Simulation summary

formula  space group  theory  remark  result  experimental value
InYBa₂Te₅  Cmc2₁  GGA-PBEsol  -  unit cell dimension a 4.508 angstrom; unit cell dimension b 20.003 angstrom; cell parameter along the c axis 13.943 angstrom  a = 4.514, b = 20.087, c = 14.093 Å (153 K, X-ray diffraction, on the paper's own axes)
orthorhombic CaCl2  Pnnm  vdW-DF3-opt2  -  unit cell dimension a 6.144 angstrom; unit cell dimension b 6.451 angstrom; cell parameter along the c axis 4.112 angstrom  a = 6.24, c = 4.2 Å (on the paper's own axes)
alpha-Sn  Fd-3m  LDA  the same as without the splitting, since it has no polar mode  NAC-corrected ω_max at Γ 185 cm⁻¹  zone-centre LO phonon 197 cm⁻¹ (α, 300 K)
α-ThC2  C2/c  vdW-DF-cx  -  formation energy per atom -0.32 eV atom⁻¹  formation enthalpy -117.2 kJ/mol (monoclinic, 298 K)
Ta₂Ba₃Se₉  P2₁/c  AM05  -  unit cell dimension a 7.292 angstrom; unit cell dimension b 12.474 angstrom; cell parameter along the c axis 17.575 angstrom; β 97.15 degrees  a = 7.358, b = 12.374, c = 17.593 Å (monoclinic Ba3TM2Se9 type, 273 K, single-crystal XRD, on the paper's own axes)
nickelous carbonate (NiCO₃)  R-3c  PBE+U  -  m_spin(Ni) 1.74 μ_B  ordered moment 1.9 μB (for Ni, at 4.5 K, by neutron diffraction, on a powder)
C15 Co₂Sc  -  GGA-PBE  -  unit cell dimension a 6.894 angstrom  a = 6.921 Å (C15 Cu2Mg type)
orthorhombic perovskite samarium scandium oxide  -  PBE0  of the electrons alone, at long wavelengths  refraction index 2.04; refractive index anisotropy (Δn) 0.0502  SmScO3 (Pnma): refractive index 2.07 (film, ellipsometry at 400 nm)
perovskite potassium trifluoromagnesate  -  SCAN  -  unit cell dimension a 3.956 angstrom  a = 3.98 Å (perovskite)
2H-tungsten(IV) selenide  -  GGA-PBEsol  -  unit cell dimension a 3.271 angstrom; cell parameter along the c axis 13.224 angstrom  a = 3.29, c = 12.97 Å (diffraction)
L21 SnVFe₂  -  revPBE+D3  -  m_spin(Fe) 1.32 μ_B; m_spin(V) 0.00 μ_B  -
Co₂Sr₂O₅  Ima2  r2SCAN+U  -  m_spin(Co) 2.77 μ_B; m_spin(O) 0.24 μ_B  ordered moment 3.12 μB (for Co, give or take 0.13, the larger of two, on the octahedral site, at 10 K, by neutron diffraction, on a powder)